{"compound": "rhombohedral LaY3O6", "space_group": "#146", "system": "lanthanum-site lutetium, 1 out of 4", "method": "HSE", "calculated widest gap near the Fermi level [eV]": 5.731, "calculated gap between filled and empty levels [eV]": 5.731}
{"compound": "Ca3Cu8Ga3", "space_group": "P-1", "system": "neutral Cu vacancy (next to 3 Ca, 3 Cu and 4 Ga), 28-atom cell, from the pure elements", "method": "GGA-PBEsol", "formation energy [eV]": 0.77}
{"compound": "Hf3ZnO", "space_group": "Cmcm", "method": "GGA-PBEsol", "volume [Å³/atom]": 15.9}
{"compound": "cristobalite-type GeO2", "space_group": "#92", "method": "PET-OMAD-S+D3(BJ) (machine-learned potential)", "volume [Å³/atom]": 13.9, "experimental value": "GeO2 (P42/mnm): volume 9.20 Å³/atom (diffraction)"}
{"compound": "orthorhombic CoNi3Al4", "space_group": "#47", "system": "aluminum-site cadmium (next to 4 Co and 4 Ni), 1 out of 16", "method": "AM05", "density of states within about 0.4 eV of the Fermi level [states/eV per atom]": 0.533}
{"compound": "monoclinic Bi2Sb4S4Te5", "space_group": "#8", "system": "two-dimensional (2D) nanosheet, 2-layer slab", "method": "PET-MAD-S 1.6+D3(BJ) (machine-learned potential)", "cleavage energy [J/m2]": 0.32}
{"compound": "monoclinic Y4SnPTe2", "space_group": "#10", "system": "tellurium-site iodine (site 1 of 2), 1 out of 8", "method": "r2SCAN+SOC", "remark": "doubtful: it includes the strain energy of another functional's geometry", "substitution energy [eV]": 0.75}
{"compound": "Sr2Au4InSi3", "space_group": "P-4m2", "system": "Pt substituting for Au (site 1 of 3), 12.5% Pt", "method": "r2SCAN-L", "density of states within about 0.4 eV of the Fermi level [states/eV per atom]": 0.411}